Simulation summary

According to a hybrid's calculation of manganese's light (HSE06 ΔSCF on r²SCAN+U's structure, scaled to measurement), Na₃LiMg₂Zn₂F₁₂ in I4₁/acd, No. 142 has a photon energy of Mn(II) emission of 1.88 eV.
According to r²SCAN, Be₂SnGeP₄ in I4̄, No. 82 has a net magnetization of 0.0 μB/atom.
At the r²SCAN+rVV10 level, CsHf₁₂Sb₆P₆Te₃ in P31m, No. 157 shows a theoretical density of 8.37 g/cm^3, an energy above the lowest-energy combination of other phases of 67 meV per atom, a cohesive energy (E_coh) of 5.56 eV atom⁻¹ and a N(EF) of 0.34 per eV per atom.
At the r²SCAN+rVV10 level, K5TlBi4Se2S8 in R-3m shows a modulus of rigidity of 23 GPa and a Young's modulus E of 59 GPa.
At the r²SCAN level, Mg₆Ti₉N₁₆ in R3̄m, No. 166 shows a formation energy from the elements of -1.6 eV atom⁻¹.
At the HSE level, MgZnGa2Al2Te2Se6 in C2 shows a calculated direct band gap of 2.73 eV and a calculated Eg^SOC of 2.56 eV.
At the r²SCAN+U+rVV10 level, Na2CuCr2O8 in P-1 shows a formation energy from the elements of -1.7 eV atom⁻¹.
At the r²SCAN+rVV10 level, LiZnBeAlSe₄ in Pc, No. 7 (remark: no self-trapped carrier was found) shows a hole self-trapping energy of 0.00 eV.
According to r²SCAN+U+rVV10, Li₂Mo₂O₇ in C2/c, No. 15 has a modulus of rigidity of 20 GPa and a Young's modulus E of 49 GPa.
According to HSE06 with independent particles, at 561 nm, Cu₂Zn₅BeAl₂Se₄S₆ in C222, No. 21 (wavelength: 561) has a HSE06 refractive index at 561 nm (for photon energies below the direct gap) of 2.43 and a HSE06 birefringence at 561 nm (if below the direct band gap) of 0.016.
According to PBEsol against the same structure relaxed again, CaMn₂O₄ in Fdd2, No. 43 (compare: structure) has a PBEsol energy relative to the lower-energy structure in its trial report of 38 meV per atom.
At the r²SCAN level, BaSc₈Sn₂Te₈ in Cmcm, No. 63 shows a volume per atom of 28 Å3/atom.